crystal, space group, functional, V/N [Å³/atom], measured
tetragonal LiZnAlSb2, No. 115, HSE06, 24.4, -
tetragonal La3YSi8, No. 115, r2SCAN, 21.2, -
orthorhombic RbBaTiNbO6, No. 44, r2SCAN, 13.4, -
tetragonal CaY2Sn, No. 123, PBEsol, 27.8, -
cubic Dy2CuAg, No. 225, PBEsol, 21.3, -
Co3BeSi4, I-4m2, PBEsol, 11.5, -
orthorhombic Zr3Pd, No. 63, r2SCAN, 21.2, -
Fe2Co3NiAlSi, R3m, r2SCAN, 11.3, -
Cs2Rb2Mg3Br4Cl6, Cmce, r2SCAN, 30.8, -
trigonal MgZr2N3, No. 164, r2SCAN, 11.7, -
monoclinic LiAgTiO3, No. 15, HSE06, 10.7, -
BiMnGeO5, Pbam, r2SCAN+U, 11.9, -
YTe3, P21/m, r2SCAN+rVV10, 32.6, -
triclinic ordered Ga2Te1.75Se1.25, No. 1, r2SCAN+rVV10, 28.2, -
TlSe-type thallium indium diselenide, -, r2SCAN+rVV10, 27.9, volume 27.90 Å³/atom (diffraction)
cubic SrAlO3, No. 221, r2SCAN, 11.0, -